Computed values

At the r2SCAN meta-GGA level, the (010) surface of Sr2NdSbO6 [P21/c] (ending in O over O and SrO, from the bulk band edges) (remark: 4f levels left out) shows a conduction band minimum below the vacuum level of 1.72 eV.

At the HSE06 hybrid DFT level, a PtS₂(0001) slab [R3̄m, rhombohedral] (S-terminated, with Pt beneath, from the bulk band edges) shows a conduction band minimum below the vacuum level of 4.60 eV.

According to r2SCAN+rVV10, an ordered Mg₀.₂Cd₀.₈Te(001) slab [I4̄m2, tetragonal] (terminated by half a layer of Cd, with Te and Mg beneath, from the bulk band edges) has a conduction band minimum below the vacuum level of 4.06 eV.

At the r2SCAN meta-GGA level, a Na₂BaMg(PO₄)₂(011̄2) slab [P3̄, trigonal] (O-terminated, with NaO beneath, from the bulk band edges) shows a conduction band minimum below the vacuum level of 0.89 eV.

At the r2SCAN meta-GGA level, a CdZnSeS(112̄0) slab [P3m1, trigonal] (CdZnSeS-terminated, with CdZnSeS beneath, from the bulk band edges) shows a conduction band minimum below the vacuum level of 4.35 eV.

According to r2SCAN+U, a Sr₃Co₂O₅Cl₂(110) slab [Imm2, orthorhombic] (CoO-terminated, with O beneath, from the bulk band edges) has a conduction band minimum below the vacuum level of 4.96 eV.

At the r2SCAN+rVV10 level, the (10-11) surface of CaIn2As2 [R-3m] (ending in In over As, from the bulk band edges) shows a conduction band minimum below the vacuum level of 3.37 eV.

According to HSE06 hybrid DFT, the (011) surface of BaCuO2(O2) [P-1] (ending in BaO over O, from the bulk band edges) has a conduction band minimum below the vacuum level of 3.00 eV.

At the r2SCAN meta-GGA level, the (100) surface of TeO3 [Pnna] (ending in 2 O over O, from the bulk band edges) shows a conduction band minimum below the vacuum level of 7.99 eV.

At the HSE06 hybrid DFT level, the (10-1) surface of Ca2Sb2S5 [P21/c] (ending in Ca over S, from the bulk band edges) shows a conduction band minimum below the vacuum level of 2.48 eV.

At the r2SCAN meta-GGA level, a stillwellite-type BaBAsO₅(213̄0) slab (terminated by O (out of BO₂), with O (out of BO₂), BaAsO (out of Ba₂BAs₂O), O, O, BaAs (out of BaAsO), BO (out of BO₂), O, O, O, 2 O, BO₂, BaBAsO (out of Ba₂BAs₂O), O, O, BaAs (out of BaAsO) and BO₂ beneath, from the bulk band edges) shows a conduction band minimum below the vacuum level of 2.69 eV.

At the r2SCAN meta-GGA level, a TlCuHfS₃(021) slab [Cmcm, orthorhombic] (S-terminated, with Hf beneath, from the bulk band edges) shows a conduction band minimum below the vacuum level of 4.32 eV.

At the HSE06 hybrid DFT level, the (110) surface of Y3SbO7 [Cmcm] (ending in half a plane of O over 3 O, from the bulk band edges) shows a conduction band minimum below the vacuum level of 2.92 eV.

According to r2SCAN+rVV10, the (10-1) surface of Ba2SiTe2Se2 [P21/m] (ending in Ba over Te, from the bulk band edges) has a conduction band minimum below the vacuum level of 2.37 eV.

At the r2SCAN meta-GGA level, the (10-10) surface of SrAl2O4 [P63] (ending in 2 O over O, from the bulk band edges) shows a conduction band minimum below the vacuum level of 1.67 eV.

At the r2SCAN meta-GGA level, a KHTeOF₄(001) slab [P2₁, monoclinic] (O-terminated, with HF beneath, from the bulk band edges) shows a conduction band minimum below the vacuum level of 1.81 eV.

At the HSE06 hybrid DFT level, a Rb₂MoS₄(101) slab [Pnma, orthorhombic] (Rb-terminated, with 2 S, S, Mo, Rb, RbS₂ and S beneath, from the bulk band edges) shows a conduction band minimum below the vacuum level of 3.19 eV.

According to r2SCAN meta-GGA, a Sc₂GeO₅(110) slab [C2/c, monoclinic] (O-terminated, with 2 O beneath, from the bulk band edges) has a conduction band minimum below the vacuum level of 2.31 eV.

According to r2SCAN+rVV10, an ordered Hg₀.₂₅Cd₀.₇₅Te(114) slab [P4̄m2, tetragonal] (HgCd₃Te₄-terminated, with HgCd₃Te₄ beneath, from the bulk band edges) has a conduction band minimum below the vacuum level of 4.67 eV.

According to HSE06 hybrid DFT, an orthorhombic BaSi₂(010) slab (Si-terminated, with Ba₂Si₂ beneath, from the bulk band edges) has a conduction band minimum below the vacuum level of 2.82 eV. Experimentally, BaSi2 (Pnma) has an electron affinity of 3.2 eV (film).

At the r2SCAN meta-GGA level, a SrO₂(100) slab [Pnma, orthorhombic] (SrO₂-terminated, with SrO₂ beneath, from the bulk band edges) shows a conduction band minimum below the vacuum level of 1.19 eV.

At the HSE06 hybrid DFT level, an In₃AsSe₂S(010) slab [Pmn2₁, orthorhombic] (InAs-terminated, with InS beneath, from the bulk band edges) shows a conduction band minimum below the vacuum level of 4.11 eV.

According to r2SCAN+rVV10, a δ-GeS₂(101) slab [I4₁/acd, tetragonal] (S-terminated, with Ge, S, S, GeS and S beneath, from the bulk band edges) has a conduction band minimum below the vacuum level of 3.39 eV.

According to r2SCAN+rVV10, a Ca₄GeSe₅(110) slab [I4, tetragonal] (terminated by half a layer of GeSe, with CaSe beneath, from the bulk band edges) has a conduction band minimum below the vacuum level of 2.91 eV.

According to r2SCAN meta-GGA, an Ir₃Si₇(111) slab [Im3̄m, cubic] (terminated by half a layer of Si, with Ir₃Si₃ beneath, from the bulk band edges) has a conduction band minimum below the vacuum level of 4.25 eV.

At the r2SCAN meta-GGA level, a RuPS(010) slab [P2₁/c, monoclinic] (PS-terminated, with 2 Ru beneath, from the bulk band edges) shows a conduction band minimum below the vacuum level of 4.68 eV.

According to HSE06 hybrid DFT, an ordered GeSe₀.₅S₁.₅(201̄) slab [Cm, monoclinic] (S-terminated, with S and 2 Ge beneath, from the bulk band edges) has a conduction band minimum below the vacuum level of 4.33 eV.

According to HSE06 hybrid DFT, a BiScO₄(010) slab [Cmmm, orthorhombic] (O-terminated, with BiScO₂ beneath, from the bulk band edges) has a conduction band minimum below the vacuum level of 6.86 eV.

At the r2SCAN+U level, a MnNbF₆(100) slab [Fm3̄m, cubic] (F-terminated, with MnNbF₄ beneath, from the bulk band edges) shows a conduction band minimum below the vacuum level of 4.03 eV.

According to HSE06 hybrid DFT, the (001) surface of K2(OH)Br [P21/m] (ending in K over Br, from the bulk band edges) has a conduction band minimum below the vacuum level of 0.33 eV.

At the r2SCAN+rVV10 level, a CsSCN(100) slab [Pnma, orthorhombic] (S-terminated, with CsC beneath, from the bulk band edges) shows a conduction band minimum below the vacuum level of 1.17 eV.

According to HSE06 hybrid DFT, the (010) surface of CsYP2O7 [P21/c] (ending in O over O, from the bulk band edges) has a conduction band minimum below the vacuum level of -0.09 eV.